Simulation summary

compound, symmetry, system, theory, remark, V/N [Å³ per atom], expt.
Ti3HfC3, Cmcm, -, r²SCAN, -, 12.1, -
BaZrO₃, "I4/mcm, tetragonal", -, PET-OMat-S (machine-learned potential), doubtful, 15.2, BaZrO3 (Pm-3m): volume 14.73 Å³/atom (diffraction)
Hf₂TiSe₆, "C2/m, monoclinic", "ε_[010] = -0.5%, uniaxial", r2SCAN+D3(BJ), -, 24.0, -
FePd₄Pt₄, "C2/m, monoclinic", -, EAM (force field), -, 14.3, -
BeHgZn₂S₄, "R3m, rhombohedral", -, BEEF-vdW, -, 20.5, -
Rh₄AuMg₃, "I4/mmm, tetragonal", -, r²SCAN, -, 14.9, -
Y2AuMg, Fm-3m, -1% biaxial strain in the (111) plane, mBEEF, -, 24.4, -
RuAl2B2, P4/mbm, -, optB86b-vdW, -, 10.4, -
Co6AlGa, P4/mmm, +1.5% biaxial strain in the (110) plane, GGA-PBEsol, -, 11.1, -
MgCdPb2O4, Pmm2, -, rev-vdW-DF2, -, 17.5, -
FeIr₆Cu, "P4/mmm, tetragonal", "ε_[110] = -1.2%, uniaxial", GGA-PBEsol, -, 13.4, -
Al₅PSb₄, "R3m, rhombohedral", -, PET-MAD-S 1.6+D3(BJ) (machine-learned potential), -, 27.2, -
In₃Ga₅As₈, "R3m, rhombohedral", under an applied pressure of 2 GPa, SevenNet-0 (machine-learned potential), -, 25.0, -
Ca₂NiAu₃Ga₄, "P4̄m2, tetragonal", -, GGA-PBEsol, -, 18.9, -
Zr₃Pt₂NiGe₃, "P3m1, trigonal", under biaxial strain of -0.5% in the (112̄0) plane, GGA-PBEsol, -, 18.2, -
Si, Ia-3, +3.6% uniaxial strain along [001], GGA-PBEsol, -, 18.4, unstrained Si (Ia-3): volume 18.26 Å³/atom (diffraction)
PtAg₃Cu₄, "Pmm2, orthorhombic", under biaxial strain of +1.5% in the (010) plane, EAM (force field), -, 14.5, -
Al₃In₂N₅, "Immm, orthorhombic", -, r²SCAN, -, 10.2, -
KNaSr₂Cl₆, "R3, rhombohedral", "ε_[112̄0] = +0.75%, uniaxial", PET-OMat-S+D3(BJ) (machine-learned potential), -, 30.7, -
Mg₄Rh₂PtAu, "R3̄m, rhombohedral", -, PET-OMAD-S (machine-learned potential), -, 15.2, -
XeF₂, "I4/mmm, tetragonal", "ε_[001] = -1.5%, uniaxial", r2SCAN+D3(BJ), -, 20.8, -
Mg2CuO2Cl2, I4/mmm, -, r²SCAN, -, 15.5, -
Zr₂Co₃Ni, "R3̄m, rhombohedral", under biaxial strain of -0.75% in the (101̄0) plane, HSE, -, 13.2, -
Sc₅AgS₈, "F4̄3m, cubic", under biaxial strain of -0.5% in the (111) plane, r²SCAN, -, 22.0, -
V₄ZnAlC₂, "P6̄m2, hexagonal", "ε_[11̄00] = +3%, uniaxial", CHGNet 0.3.0 (machine-learned potential), -, 12.2, -
Ca₂MgTl₄Al₂, "P1̄, triclinic", -, PET-OMAD-S (machine-learned potential), -, 24.6, -
CoPtSi, "P4/nmm, tetragonal", "ε_[001] = -0.75%, uniaxial", GGA-PBEsol, -, 12.4, -
USiS, "P4/nmm, tetragonal", -, MACE-MPA-0 (machine-learned potential), -, 18.7, volume 19.59 Å³/atom (diffraction)
CO₂-I, -, -, r2SCAN+D3(BJ), -, 13.5, "volume 14.82 Å³/atom (150 K, diffraction)"
C10H10AuN2Te8, P-1, -, rev-vdW-DF2, -, 18.0, -
Ga₂Bi₂Se₅, "P3̄m1, trigonal", -, r2SCAN+rVV10, -, 25.1, -
ErTi₃N₄, "P6₃/mmc, hexagonal", -, HSE, -, 10.3, -